First-principles data

r2SCAN+rVV10 gives LiBa2AuP2 [P-6m2] a density of 5.92 g/cm³, an energy above competing phases of 4 meV/atom and a cohesive energy of 3.90 eV/atom. r2SCAN+rVV10 predicts that TaBS [R-3m] has an energy of formation of -1.04 eV per atom. r2SCAN+U predicts that Fe3Al3Cr2O12 [R-3, no. 148] has a bulk modulus of 234 GPa. r2SCAN+U+rVV10 gives VMoF6 [P4/mmm, no. 123] a volume of 15.9 Å³ per atom. r2SCAN+rVV10 gives Mn2CrO6 [C2/m, no. 12] a volume of 9.2 Å³ per atom. r²SCAN gives Ca2TiO4 [Fd-3m, no. 227] an energy of formation of -3.30 eV per atom. GGA-PBE gives Sc2PtCu [Fm-3m, no. 225] a density of 8.21 g/cm³, an energy above competing phases of -29 meV/atom, a cohesive energy of 5.12 eV/atom and a states at Fermi level of 0.66 per eV per atom. r2SCAN+rVV10 predicts that K2FeAuI6 [P21/c] has a volume of 36.4 Å³ per atom. r²SCAN gives NaZr2VF11 [C2/m, no. 12] a net moment of 0.00 μB per atom. r²SCAN predicts that calcium magnesium silicide (CaMgSi) [Pnma, no. 62] has an energy above competing phases of 141 meV/atom. r²SCAN predicts that BaMn2O3 [Immm, no. 71] has a net moment of 0.00 μB per atom. HSE gives CuPS3 [P42/mnm] a calculated band gap of 2.24 eV. Experiment gives CuPS3 (P42/mnm) a band gap of 2.2 eV (298 K, UV-vis diffuse reflectance). r²SCAN gives Hf12Zr3N2 [P-1, no. 2] an energy of formation of -0.48 eV per atom. GGA-PBE predicts that mercury(II) selenide (HgSe) [P4/nmm, no. 129] has a net moment of 0.00 μB per atom. HSE gives KCuMnSe2 [I-4m2, no. 119] a calculated least direct gap of 2.70 eV. r2SCAN+rVV10 predicts that TlAg2I3 [P-4m2, no. 115] has a net moment of 0.00 μB per atom. HSE gives Ba2(NO3)(OH)3 [P-62m, no. 189] a calculated band gap of 4.81 eV. r2SCAN0 predicts that HgHfF6 [R-3, no. 148] has an energy of formation of -3.22 eV per atom. r²SCAN predicts that dizirconium oxide phosphate (Zr2O(PO4)2) [C2/m, no. 12] has a calculated least direct gap of 4.94 eV. r²SCAN gives BaYb3O4 [Pm-3m, no. 221] a volume of 15.8 Å³ per atom. GGA-PBE predicts that ScBeC [P63/mmc] has a shear modulus of 158 GPa and a Young's modulus of 360 GPa. the learned potential PET-MAD, at its own relaxed structure and not DFT's predicts that Tl3ReO5 [P6_3mc, no. 186] has a volume, as a learned potential alone relaxes it of 23.17 Å³ per atom, a formation energy, as a learned potential alone relaxes it of -1.299 eV per atom and an energy above rivals, as a learned potential alone relaxes it of 32 meV per atom. r2SCAN+U predicts that Ni3Cr2O8 [R-3m, no. 166] (remark: the magnetic order is undecided) has a net moment of 0.31 μB per atom. the Bethe-Salpeter equation (on r2SCAN's bands) predicts that AlOCl [P42/nmc] (gap: HSE06) has a binding energy of the lowest singlet exciton by the Bethe-Salpeter equation of 0.779 eV, a height of the first bright exciton above the lowest singlet of 39 meV, a total oscillator strength of the first bright exciton of 1.24 per nm³, a best-polarised oscillator strength of the first bright exciton of 1.9 per nm³ and a height of the lowest singlet exciton above the lowest triplet of 255.6 meV.